Computed values

Measurements on CuSeO3 (P21/c) find a volume of 13.36 Å³/atom (diffraction). rVV10 gives CuSeO3 (space group P-1) (remark: not the ground state) a V/N of 14 Å^3/atom.